Simulation summary

DFT-PBE predicts that tetragonal yttrium tantalate (P-4m2) has a calculated lowest direct band-gap energy E_dir of 2.869 eV. In experiments on YTaO4 (C2/c), the band gap is 5.0 eV (transmittance).